DFT results

MnSnTe₄Tl₂ (space group I4̄2m, #121), -1% biaxial strain in the (001) plane
functional: DFT-r2SCAN
atomic volume: 33 Å³ per atom
measured: unstrained MnSnTe4Tl2 (I-42m): volume = 31.72 Å³/atom (175 K, diffraction)

SrTi3O7 (space group P21/m), -2% uniaxial strain along [100]
functional: evGW0@r2SCAN
calculated lowest direct bandgap: 5.156 eV

Ba₂O₂S₂Sn (space group P2₁/m, #11)
functional: DFT-r2SCAN
enthalpy of formation: -2.1 eV atom⁻¹

C4H6 (space group C2/m), -2.25% biaxial strain in the (001) plane
functional: HSE06+D3(BJ)
CBM effective mass: 0.65 m_0

LuNOV (space group P4/mmm, #123)
functional: DFT-HSE06
max. atomic spin moment m_s: 2.511 μB

WC-type NNb, +4.5% shear strain between [11-20] and [1-100]
functional: PBEsol+DMFT
largest persistent d-electron local moment in the paramagnet: 0.000 μB
largest instantaneous d-electron local moment: 1.567 μB
quasiparticle mass renormalization: 1.069

CuFeTa₂ (space group P4/mmm, #123)
functional: DFT-PBEsol
stiffness matrix element C12: 172.3 GPa
stiffness matrix element C13: 204.6 GPa
stiffness matrix element C33: 247.9 GPa
stiffness matrix element C44: 54.44 GPa
max. atomic spin moment m_s: 1.167 μB
Hill-averaged Poisson ratio: 0.400

Cu₂GaInNi₄ (space group I4/mmm, #139)
functional: PET-OMat-S (machine-learned potential)
remark: without LO-TO splitting
highest Γ-point phonon frequency: 286 cm-1